Calculated properties

SrCuIn3 (space group I4mm, tetragonal)
functional: r2SCAN+SOC
average volume per atom: 24.8 Å3/atom

thortveitite (Sc2Si2O7) (space group C2/m, monoclinic), +1.5% biaxial strain in the (100) plane
functional: HSE
average volume per atom: 11.7 Å3/atom
experiment: unstrained Sc2Si2O7 (C2/m): volume = 11.47 Å³/atom (diffraction)

Ti6CN5 (space group P-31m)
functional: rSCAN
average volume per atom: 9.6 Å3/atom

InGa2Al3P6 (space group P-4m2, tetragonal), at 1 GPa
functional: GFN1-xTB (tight binding)
average volume per atom: 22.1 Å3/atom